Q: What does LDA give for Y₂HfSiO₇ in #8 ([001] axis strained uniaxially by +1%)?
A: The V/N is 14.0 Å^3/atom.

Measurements on unstrained WN2 (R-3m) find a volume of 13.18 Å³/atom (diffraction).
Q: What does r2SCAN give for tungsten dinitride in #187 ([11̄00] axis strained uniaxially by -1%)?
A: The V/N is 9.5 Å^3/atom.

Q: What does rev-vdW-DF2 give for In₂PI in #187 (under 2 GPa)?
A: The V/N is 33.9 Å^3/atom.

Q: What does MACE-MPA-0 (machine-learned potential) give for La2ScInO6 in Fm-3m?
A: The V/N is 14.0 Å^3/atom.

Task: estimate the r2SCAN+rVV10 result for HfNiSi₄ in #38 (under 4 GPa).
Answer: V/N 13.8 Å^3/atom

As measured, CdTe (F-43m) has a volume of 34.01 Å³/atom (diffraction).
Q: What does rSCAN give for zinc-blende CdTe in F-43m?
A: The V/N is 35.0 Å^3/atom.

In the lab, AgCl (Fm-3m) shows a volume of 21.33 Å³/atom (diffraction).
Task: estimate the WC result for rock salt silver monochloride (relaxed from the rocksalt structure).
Answer: V/N 20.3 Å^3/atom

When unstrained Th3Ge2 (P4/mbm) is measured, the volume is 26.51 Å³/atom (diffraction).
Q: What does PET-OMat-S (machine-learned potential) give for Th3Ge2 in P4/mbm (-1.5% biaxial strain in the (001) plane)?
A: The V/N is 26.2 Å^3/atom.

Q: What does r2SCAN+D3(BJ) give for Ti₄Se₅Te₃ in #6?
A: The V/N is 24.4 Å^3/atom.

Experimentally, InN (P63mc) at ambient pressure has a volume of 15.39 Å³/atom (diffraction).
Task: estimate the SCAN result for rock salt indium mononitride (under 10 GPa).
Answer: V/N 11.9 Å^3/atom

Experiment gives BaFeO3 (R3m) a volume of 13.08 Å³/atom (293 K, diffraction).
Task: estimate the PBEsol result for BaFeO3 in Pm-3m (spins alternating (001) planes).
Answer: V/N 11.8 Å^3/atom

Measurements on unstrained NaScO2 (R-3m) find a volume of 11.77 Å³/atom (diffraction).
Task: estimate the rev-vdW-DF2 result for O3-NaScO₂ (+4.5% biaxial strain parallel to (0001)).
Answer: V/N 12.5 Å^3/atom

In experiments on NaVGe2O6 (C2/c), the volume is 11.60 Å³/atom (diffraction).
Task: estimate the PBE+U result for NaVGe2O6 in C2/c.
Answer: V/N 12.2 Å^3/atom

Q: What does PET-OMat-S (machine-learned potential) give for Co₂PdNi₃ in #156?
A: The V/N is 11.7 Å^3/atom.

Task: estimate the MACE-MPA-0+D3(BJ) (machine-learned potential) result for GdGa₃O₆ in #8 (+2.4% biaxial strain parallel to (001)).
Answer: V/N 12.7 Å^3/atom

Measurements on Ge (P43212) find a volume of 20.45 Å³/atom (diffraction).
Task: estimate the Tersoff (force field) result for Ge in P43212.
Answer: V/N 21.8 Å^3/atom

In the lab, Si3N4 (P63/m) shows a volume of 10.39 Å³/atom (150 K, diffraction).
Task: estimate the PW91 result for willemite-II trisilicon tetranitride in #220.
Answer: V/N 9.9 Å^3/atom

Task: estimate the PBE result for hafnium indium carbide MAX phase.
Answer: V/N 17.8 Å^3/atom

Q: What does PBEsol give for Sr₂Hg₄CdTl in #166?
A: The V/N is 25.8 Å^3/atom.

When Cr3Si (Pm-3n) is measured, the volume is 11.81 Å³/atom (diffraction).
Task: estimate the PET-OMat-S (machine-learned potential) result for trichromium silicide in #223.
Answer: V/N 11.5 Å^3/atom

Task: estimate the PET-OMat-S (machine-learned potential) result for Ru₄Pt in #164.
Answer: V/N 14.2 Å^3/atom

Task: estimate the GFN1-xTB (tight binding) result for Ga6P4SbAs in Pm (-3.6% biaxial strain in the (001) plane).
Answer: V/N 22.5 Å^3/atom

Task: estimate the vdW-DF-C09 result for Zr₂GeSiO₈ in #12.
Answer: V/N 10.8 Å^3/atom

Q: What does PET-MAD-S 1.6 (machine-learned potential) give for NaNbOH₃ in #2?
A: The V/N is 11.5 Å^3/atom.